DFT results

HSE06 run on LiBO2 in P2_1/c finished: calculated direct band gap = 7.13 eV, crystal density = 2.17 g/cm^3; vs lab value: optical gap 7.56 eV (vacuum-UV transmission cutoff), density 2.18 g/cm³
HSE06 run on LiCsSe in P2_13 finished: calculated direct band gap = 3.57 eV
HSE06 run on SnPbF6 in R-3 finished: calculated direct band gap = 7.14 eV, crystal density = 6.49 g/cm^3
HSE06 run on Mg2MnN3 in Cmc21 finished: calculated direct band gap = 1.85 eV